Calculated properties

Formula, Symmetry, observed, Theory, Atomic volume [Å^3/atom]
B2 CaCd, Pm-3m, -, r2SCAN meta-GGA, 27.8
AgOSc3, Imma, -, r2SCAN meta-GGA, 16.9
B4CrNd, Pbam, -, r2SCAN meta-GGA, 10.5
C3Hf4N, C2/m, -, r2SCAN meta-GGA, 12.3
Cs2P2Si, Ibam, volume = 32.66 Å³/atom (diffraction), HSE06 hybrid DFT, 33.6
tetrarooseveltite (AsBiO4), -, volume = 12.58 Å³/atom (diffraction), r2SCAN meta-GGA, 12.7
Al8Fe4Tb, I4/mmm, -, r2SCAN meta-GGA, 14.6
PPdSr, P63/mmc, -, r2SCAN meta-GGA, 22.0
Cu2GeMgSe4, I-4, -, r2SCAN meta-GGA, 22.6
Hf5Al3C, P63/mcm, -, r2SCAN meta-GGA, 18.0
BaPtSi, P213, -, r2SCAN meta-GGA, 24.8
Cd2HgS3, Cc, -, r²SCAN+rVV10, 25.2
Ge2Te3, P-31m, -, optB86b-vdW, 29.4
Ga3Se, R-3m, -, r²SCAN+rVV10, 19.6
InSn2Te3, P-3m1, -, optB86b-vdW, 31.4
BaS3Ta, P63/mmc, volume = 23.31 Å³/atom (diffraction), r2SCAN meta-GGA, 23.7
Al3C3Ti, P63/mmc, -, r2SCAN meta-GGA, 10.9
TeSeBr, P-1, -, r²SCAN+rVV10, 31.2
YBiO4, P2/c, -, r2SCAN meta-GGA, 13.2
InNi2Pr2, P4/mbm, -, r2SCAN meta-GGA, 21.9
Al2As4MgSn, I-42m, -, r²SCAN+rVV10, 24.9
In2SY2, R-3m, -, r2SCAN meta-GGA, 26.5
AgErMg, P-62m, -, r2SCAN meta-GGA, 22.8
NbRu2Sc, Fm-3m, -, r2SCAN meta-GGA, 15.9